Ba<sub>3</sub>GaSiH<sub>5</sub> in R3m
functional: r2SCAN meta-GGA
ΔE<sub>f</sub>: -0.56 eV per atom

CsRbPt in F-43m
functional: r2SCAN meta-GGA
ΔE<sub>f</sub>: -0.07 eV per atom

Na<sub>2</sub>MoCl<sub>4</sub> in P4/mmm
functional: r2SCAN+rVV10
ΔE<sub>f</sub>: -1.63 eV per atom

NbCo2B in P21/c
functional: r2SCAN meta-GGA
ΔE<sub>f</sub>: -0.38 eV per atom

CoO in P4<sub>2</sub>/mnm
functional: r2SCAN+U
ΔE<sub>f</sub>: -1.20 eV per atom
lab value: CoO (cubic, Fm-3m): formation enthalpy -239.3 kJ/mol (298 K)

TiNb2Os3 in P4/mmm
functional: r2SCAN meta-GGA
ΔE<sub>f</sub>: -0.39 eV per atom

RuP<sub>2</sub>O<sub>7</sub> in P2<sub>1</sub>
functional: r2SCAN+rVV10
ΔE<sub>f</sub>: -1.95 eV per atom

321 phase Nb<sub>3</sub>CAs<sub>2</sub>
functional: GGA-PBE
ΔE<sub>f</sub>: -0.69 eV per atom

FeN in F-43m
functional: r2SCAN meta-GGA
ΔE<sub>f</sub>: -0.15 eV per atom

LiBaSb in P-6m2
functional: HSEsol
ΔE<sub>f</sub>: -1.06 eV per atom

Ni<sub>3</sub>TlSnS<sub>2</sub> in R-3m
functional: r2SCAN meta-GGA
ΔE<sub>f</sub>: -0.35 eV per atom

NdPbSb<sub>3</sub> in Aem2
functional: r2SCAN+rVV10
ΔE<sub>f</sub>: -0.56 eV per atom

UO in P6<sub>3</sub>/mmc
functional: r2SCAN meta-GGA
ΔE<sub>f</sub>: -2.48 eV per atom

Re4Os5Pd in Amm2
functional: r2SCAN meta-GGA
ΔE<sub>f</sub>: -0.05 eV per atom

Gd2WO6 in P2/c
functional: r2SCAN meta-GGA
ΔE<sub>f</sub>: -3.22 eV per atom
lab value: Gd2WO6 (C2/c): formation enthalpy -2824 kJ/mol

Rb<sub>2</sub>YBiS<sub>4</sub> in P2/m
functional: HSE06+D3
ΔE<sub>f</sub>: -1.55 eV per atom

Cd<sub>3</sub>MnSe<sub>4</sub> in Pmn2<sub>1</sub>
functional: r2SCAN meta-GGA
ΔE<sub>f</sub>: -0.80 eV per atom

KTiCl<sub>3</sub> in P6<sub>3</sub>/mmc
functional: r2SCAN meta-GGA
ΔE<sub>f</sub>: -1.99 eV per atom

Rb<sub>2</sub>Os<sub>2</sub>Mo<sub>6</sub>O<sub>27</sub> in P-1
functional: r2SCAN+U
ΔE<sub>f</sub>: -1.75 eV per atom

Li2GdPb6 in F-43m
functional: r2SCAN meta-GGA
ΔE<sub>f</sub>: -0.18 eV per atom

SrCo<sub>2</sub>H<sub>6</sub> in P4/mmm
functional: r2SCAN meta-GGA
ΔE<sub>f</sub>: -0.09 eV per atom

NaH<sub>2</sub>PO<sub>4</sub> in Fdd2
functional: r2SCAN+rVV10
ΔE<sub>f</sub>: -1.95 eV per atom
lab value: NaH2PO4 (P21/c): formation enthalpy -1536.8 kJ/mol (298 K)

SrMn<sub>3</sub>O<sub>4</sub> in Pmn2<sub>1</sub>
functional: r2SCAN+U
ΔE<sub>f</sub>: -2.21 eV per atom

TbNiGa in Pnma
functional: GGA-PBE
ΔE<sub>f</sub>: -0.64 eV per atom

LiYTe<sub>2</sub> in R-3m
functional: r2SCAN meta-GGA
ΔE<sub>f</sub>: -1.54 eV per atom

RbAgCuF6 in No. 15
functional: r2SCAN+rVV10
ΔE<sub>f</sub>: -1.94 eV per atom

AuPb2 in I4/mcm
functional: GGA-PBE
ΔE<sub>f</sub>: -0.09 eV per atom
lab value: formation enthalpy -0.0332 eV per atom (at 298 K, by solution calorimetry in liquid lead)

Mn<sub>9</sub>Ga<sub>7</sub>Ge<sub>4</sub> in P4mm
functional: r2SCAN meta-GGA
ΔE<sub>f</sub>: -0.15 eV per atom

Li<sub>2</sub>TiS<sub>3</sub> in C2/m
functional: r2SCAN meta-GGA
ΔE<sub>f</sub>: -1.55 eV per atom

Li<sub>2</sub>CrO<sub>4</sub> in I-42m
functional: GGA-PBE
ΔE<sub>f</sub>: -2.04 eV per atom
lab value: Li2CrO4 (R-3): formation enthalpy -1389 kJ/mol (298.15 K, National Bureau of Standards evaluation of thermochemical measurements)

PdAu in I41/amd
functional: r2SCAN meta-GGA
ΔE<sub>f</sub>: -0.11 eV per atom

NaTlTe2 in P63/mmc
functional: r2SCAN+rVV10
ΔE<sub>f</sub>: -0.49 eV per atom